Calculations on SnZnS3 [#148] with r²SCAN yield a hole effective mass mh* harmonically averaged over directions of 0.548 mₑ.

With r²SCAN, we obtain for SnNiN2 [#122] a V/N of 13 Å^3/atom.

Calculations on Rh5VNb4 [#123] with r²SCAN yield a V/N of 15 Å^3/atom.

With optB88-vdW, we obtain for SnGeSe2 [#123] (remark: doubtful: it includes the strain energy of another functional's geometry) an E − E(R-3m ordering) of 21.17 meV per atom.

Calculations on TaNbSi3C5 [#156] with LDA yield an electronic DOS in a window of about ±0.2 eV centered on the Fermi energy of 0.384 states/eV per atom.

With r²SCAN, we obtain for CdCoLa2Mg [#123] a density of 5.757 g/cc, a mean nearest-neighbour (NN) spacing of 2.784 angstrom, a unit cell dimension a of 5.167 angstrom, a c-axis length of 5.115 angstrom and an average distance from the Cd site to its 12 nearest neighbors of 3.642 angstrom.

Calculations on Zn2MgS2Se [#107] with PET-OMAD-S (machine-learned potential) yield a V/N of 18 Å^3/atom.

Calculations on Cd3ZnS3Te [P3m1] (+2% uniaxial strain along [11-20]) with r²SCAN yield a mean transverse normal strain of -0.681 %.

Calculations on AlGa2Sb3 [#22] with PET-OMat-S (machine-learned potential) yield a ΔHf of 0.0 eV atom⁻¹.

With r²SCAN, we obtain for Bi3Ba6N2 [#139] an electronic DOS in a window of about ±0.4 eV centered on the Fermi energy of 1.194 states/eV per atom, a shear modulus (VRH average) of 9.65 GPa, an E_VRH of 26.12 GPa, a C11 of 36.62 GPa, a C12 of 27.97 GPa and a C13 of 23.58 GPa.

With GGA-PBEsol, we obtain for Sn2CuNi2 [#156] an electronic DOS in a window of about ±0.2 eV centered on the Fermi energy of 0.357 states/eV per atom.

With HSE, we obtain for SnAg2CaTe4 [#121] a ΔHf of -0.6 eV atom⁻¹.

Calculations on AlCr2ScO6 [#146] (+0.8% uniaxial strain along [0001]) with GGA-PBEsol yield a net magnetic moment μ of 0.6 μB/atom.

With r²SCAN, we obtain for Al2Cu4Ni [#166] a V/N of 12 Å^3/atom.

Calculations on KFr3Br4 [#65] (+1.5% uniaxial strain along [010]) with rSCAN (remark: doubtful) yield a hole effective mass mh* harmonically averaged over directions of 1.457 mₑ.

Calculations on ZnCoO2 [Pmmm] with HSE yield a net magnetic moment μ of 0.0 μB/atom.

Calculations on NbBi2CsSe6 [#12] with SevenNet-l3i5 (machine-learned potential) (remark: doubtful: it relaxed to a cell whose proportions differ from the given one's by over 8%) yield a shear modulus (VRH average) of 4.32 GPa, an E_VRH of 11.61 GPa, a Poisson's ratio (Voigt–Reuss–Hill average) of 0.343, a longitudinal sound velocity vl (polycrystalline) of 1.867 km/s, a transverse sound velocity vt of the polycrystalline aggregate of 0.914 km/s and a θD^el of 92.67 K.

Calculations on SnInCu2 [#59] (started as Pmmn) with rVV10 yield an electronic DOS in a window of about ±0.2 eV centered on the Fermi energy of 0.349 states/eV per atom.

Calculations on Fe5Ta4Ti [#123] with mBEEF (remark: doubtful) yield an electronic DOS in a window of about ±0.2 eV centered on the Fermi energy of 0.618 states/eV per atom, a spin polarisation near the Fermi level of 56.64 % and a maximum local spin moment of 1.485 μB.

With r²SCAN, we obtain for Rh8Fe2TaZrMg4 [#139] (remark: doubtful: it includes the strain energy of another functional's geometry) a ΔHf of -0.6 eV atom⁻¹.

With mTASK, we obtain for rhombohedral FeBiO3 [#161] (+2% biaxial strain in the (11-20) plane, other dimensions held) a maximum local spin moment of 4.188 μB. In experiments on FeBiO3 (R3c), the ordered moment is 3.9 μB (for Fe, give or take 0.2, including the spin that spreads onto neighbouring oxygen, at 5 K, by inelastic neutron scattering, on a single crystal).

Calculations on Ni3CoBaO8 [#166] with r²SCAN yield an electronic DOS in a window of about ±0.4 eV centered on the Fermi energy of 0.400 states/eV per atom, a spin polarisation near the Fermi level of 91.13 % and a maximum local spin moment of 0.376 μB.

With rVV10, we obtain for Mn2Ir4InAl [P4/mmm] an electronic DOS in a window of about ±0.2 eV centered on the Fermi energy of 0.600 states/eV per atom, a spin polarisation near the Fermi level of 90.05 %, a shear modulus (VRH average) of 73.16 GPa, an E_VRH of 195.9 GPa, a C11 of 330.0 GPa and a C12 of 92.81 GPa.

With OFR2, we obtain for HfVSnS6 [Cm] a net magnetic moment μ of 0.1 μB/atom.

Calculations on Ni6CoSb [#123] with PET-OMat-S (machine-learned potential) (remark: without LO-TO splitting) yield a highest optical phonon frequency at Γ of 266 cm⁻¹.

With rev-vdW-DF2, we obtain for TaMo2VS8 [#156] a ΔHf of -1.1 eV atom⁻¹.

Calculations on Pd5CoFe [#160] with PET-OMat-S (machine-learned potential) (remark: without LO-TO splitting) yield a highest optical phonon frequency at Γ of 260 cm⁻¹.

With r²SCAN, we obtain for Zr2La2O7 [#12] (-3% biaxial strain in the (001) plane) (remark: doubtful) a hole effective mass mh* harmonically averaged over directions of 1.623 mₑ.

With r2SCAN+D3(BJ), we obtain for C3H20Cl2N2O5Pt [#2] (at 1.5 GPa) a V/N of 8 Å^3/atom. Measurements on C3H20Cl2N2O5Pt (P-1) at ambient pressure find a volume of 9.32 Å³/atom (150 K, diffraction).

Calculations on Al2Au5Y [#139] with PET-OMat-S (machine-learned potential) yield a C11 of 117.4 GPa, a C12 of 99.94 GPa, a C13 of 96.02 GPa, a C33 of 121.5 GPa and a C44 of -27.34 GPa.

With MACE-MPA-0 (machine-learned potential), we obtain for In2Sc3Ga2P7 [I4mm] a V/N of 19 Å^3/atom.

With LDA, we obtain for Ti2HfN3 [#12] an electronic DOS in a window of about ±0.4 eV centered on the Fermi energy of 0.394 states/eV per atom.